## trigonal Be27PoS26 (space group P3m1)
DFT-r2SCAN results
theoretical density: 2.67 g/cm³
E_hull (compound itself excluded from the hull): 24 meV/atom
cohesive energy (E_coh): 4.51 eV/atom

## monoclinic WEu4O7 (space group P2_1)
DFT-HSE06 results
calculated band gap: 0.9 eV

## cubic RhRa2H6 (space group Fm-3m), (551) surface
DFT-r2SCAN results
electron work function: 2.1 eV

## monoclinic B3ON2F (space group P2_1/c)
r2SCAN+rVV10 results
bulk modulus B0: 51 GPa

## monoclinic W3Te2Se4 (space group C2/m)
r2SCAN+rVV10 results
remark: another defect is cheaper
E_form of the lowest-energy stoichiometric antisite pair: 6.00 eV

## CaCo2B2 (space group Fddd)
DFT-r2SCAN results
theoretical density: 5.01 g/cm³
E_hull (compound itself excluded from the hull): 32 meV/atom
cohesive energy (E_coh): 5.08 eV/atom
electronic density of states at the Fermi level N(EF): 0.20 per eV per atom

## monoclinic CaAs2 (space group P2_1/m)
r2SCAN+rVV10 results
net magnetic moment μ: 0.0 μB per atom

## trigonal Y2Se3 (space group P-3m1)
r2SCAN+rVV10 results
formation energy: -2.1 eV/atom

## Ir4B3 (space group Immm)
DFT-r2SCAN results
shear modulus: 62 GPa
E-modulus: 175 GPa

## InZr4N4 (space group I4/mmm)
DFT-r2SCAN results
theoretical density: 6.89 g/cm³
E_hull (compound itself excluded from the hull): 175 meV/atom
cohesive energy (E_coh): 6.49 eV/atom
electronic density of states at the Fermi level N(EF): 0.37 per eV per atom

## monoclinic Na23InC12N24 (space group Cm)
DFT-r2SCAN results
hole self-trapping energy: 1.22 eV
position of the hole polaron level relative to the valence band edge: 2.54 eV

## orthorhombic Al2BeSiN4 (space group Pmn2_1)
DFT-r2SCAN results
cell volume per atom: 9 A^3/atom

## orthorhombic V2HgO6 (space group Pbca)
r2SCAN+rVV10 results
formation energy: -2.1 eV/atom

## 4H-ZnS, (21-30) surface
DFT-r2SCAN results
surface energy σ: 0.6 J/m2

## CsAgHg2Si2Te6 (space group P-1)
r2SCAN+rVV10 results
calculated band gap: 1.3 eV

## monoclinic TaLaCaSrO6 (space group P2_1)
DFT-HSE06 results
calculated band gap: 5.9 eV

## hexagonal Au (space group P6_3/mmc), compare: elements
DFT-PBEsol results
GGA-PBEsol atomic volume: 18.88 A^3/atom
E_f (PBEsol): 0.092 eV/atom
measured: Au (Fm-3m): volume 16.88 Å³/atom (293 K, diffraction)

## rhombohedral Ca3TeO6 (space group R-3)
r2SCAN+rVV10 results
net magnetic moment μ: 0.0 μB per atom

## PdIn2I8 (space group C2/m), (021) surface
r2SCAN+rVV10 results
surface energy σ: 0.1 J/m2

## rhombohedral Zn2ScYP2O2 (space group R3m)
DFT-HSE06 results
cell volume per atom: 16 A^3/atom

## monoclinic CuCa3Sr3Li8P3N12 (space group P2_1)
DFT-HSE06 results
calculated electronic band gap Eg with SOC included: 3.29 eV
theoretical density: 3.46 g/cm³
E_hull (compound itself excluded from the hull): 28 meV/atom

## Zr2PbN (space group P63/mmc)
DFT-r2SCAN results
shear modulus: 62 GPa
E-modulus: 162 GPa

## MnReSbO7 (space group P-3), (0001) surface
r2SCAN+U+rVV10 results
semi-local DFT ionization potential (IP): 8.11 eV
depth of the conduction band minimum below the vacuum level in semilocal DFT: 5.91 eV

## tetragonal LaBaSbS2 (space group P4/nmm), (001) surface
r2SCAN+rVV10 results
surface energy σ: 0.3 J/m2